Formula, Symmetry, System, Method, Remark, Result, observed
Ga5AsSb4, I-4m2, -, PET-MAD-S 1.6 (machine-learned potential), -, mean atomic volume 28 Å3/atom, -
Mo₂Ta, Cmcm, on the lattice of WMo2, HSE06 hybrid DFT, -, density of states within about 0.2 eV of the Fermi energy 0.412 states/eV per atom, -
CoSi, Pnma, +1% uniaxial strain along [010], SevenNet-0 (machine-learned potential), without LO-TO splitting, top zone-centre optical mode 394 cm⁻¹, "unstrained CoSi (B20 cubic, P213): highest zone-centre phonon = 423.4 cm⁻¹ (single crystal, 40 K, inelastic neutron scattering)"
InTlS, Cmcm, -2.4% biaxial strain in the (001) plane, r2SCAN meta-GGA, -, lattice parameter a 3.868 Å; unit-cell edge length b 13.58 Å; lattice constant c 6.212 Å; volumetric mass density 7.153 g/cm3; mean nearest-neighbour distance 2.734 Å; minimum first-shell distance around S 2.578 Å, -
Sn₂Cd₂AsSb₃, C2, -, GAM, -, formation energy per atom 0.0 eV/atom, -
Sn₂ClF₅, I4mm, -, HSE06 hybrid DFT, -, formation energy per atom -2.2 eV/atom, -
Al₂CuPtTi₂, P-6m2, -, optB88-vdW, -, computed bandgap 0.0 eV, -
NaNCO, Cmcm, -, r²SCAN+D3(BJ), -, mean atomic volume 14 Å3/atom, -
Al₄Ga₂P₃Sb₃, P3m1, -, DFT (PBEsol), -, bulk modulus 63 GPa, -
TiWAl, P63/mmc, -, SCAN+rVV10, -, mean atomic volume 15 Å3/atom, -
Ge₃Si₁₁, R3m, +1.6% uniaxial strain along [1-100], PET-OMat-S (machine-learned potential), -, mean atomic volume 21 Å3/atom, -
ordered Cd₀.₆Hg₀.₄Se, R3m, -, r2SCAN meta-GGA, -, volumetric mass density 6.461 g/cm3; mean nearest-neighbour distance 2.662 Å; lattice parameter a 4.354 Å; lattice constant c 53.23 Å; avg. NN distance at the Se site (4 neighbors) 2.665 Å, -
Au₂NaKTe₂, Amm2, -, DFT-LDA, -, mean high-frequency relative permittivity 6.133; polarization-averaged long-wavelength refractive index 2.477, -
AuCaSrSb, F-43m, +0.75% uniaxial strain along [100], GW (G0W0 from HSE06), -, computed lowest direct bandgap 0.734 eV, -
ordered Mg₀.₂Hg₀.₈Se, I-4, -, HSE06 hybrid DFT, -, formation energy per atom -0.5 eV/atom, -
SrBaLi₂Sb₂, P-3m1, -, SevenNet-l3i5 (machine-learned potential), -, formation energy per atom -1.0 eV/atom, -